PBE predicts that Bi3 Co1 (Pnma, No. 62) has an a-axis length of 8.930 Å, a unit-cell edge length b of 4.088 Å and a c of 11.81 Å. Measurements on Bi3 Co1 (Pnma) find a = 8.846, b = 4.07, c = 11.56 Å (on the paper's own axes).
r2SCAN predicts that LiRhB2 (P-6m2) has an a-axis length of 3.730 Å and a c of 3.218 Å.
PBE gives ZnZrO3 (C2/m) an a-axis length of 12.69 Å, a unit-cell edge length b of 3.273 Å, a c of 6.957 Å, a mass per unit volume of 4.966 g cm⁻³, a mean NN distance of 2.004 Å and an interaxial angle β in the conventional cell of 108.8 deg.
PBE predicts that CaMnO3 (Pnma) (remark: not the ground state) has an a-axis length of 5.353 Å, a unit-cell edge length b of 7.498 Å, a c of 5.286 Å, a mass per unit volume of 4.477 g cm⁻³, a mean NN distance of 2.001 Å and a shortest interatomic distance d_min of 1.918 Å. As measured, CaMnO3 (Pnma) has a = 5.279, b = 7.444, c = 5.258 Å (powder X-ray diffraction at room temperature, on the paper's own axes).
r2SCAN predicts that Bi2 Ge1 O5 (Cmc21, No. 36) has an a-axis length of 15.72 Å, a unit-cell edge length b of 5.519 Å and a c of 5.401 Å. Experiment gives it a = 15.667, b = 5.493, c = 5.376 Å (diffraction, on the paper's own axes).
PBE+D3(BJ) predicts that Sn substituting for Sb in BiSbSeTe2 (R3m) (14.3% Sn) has an a-axis length of 4.241 Å, a c of 29.45 Å, a ⟨dNN⟩ (dopant site, 6-fold coordination) of 3.094 Å and a change in average atomic volume of -0.092 %.
PBE+D3(BJ) gives bismuth replacing selenium in ordered InTe0.25Se0.25S0.5 (P3m1, No. 156) (substitution level 1/4) an a-axis length of 4.054 Å, a c of 16.69 Å, a ⟨dNN⟩ (dopant site, 3-fold coordination) of 2.890 Å and a change in average atomic volume of 1.085 %.
PBE+D3(BJ) gives Bi substituting for Se in TaSeTe (R3m) (14.3% Bi) an a-axis length of 3.582 Å, a c of 19.54 Å, a ⟨dNN⟩ (dopant site, 3-fold coordination) of 2.920 Å and a change in average atomic volume of 3.227 %.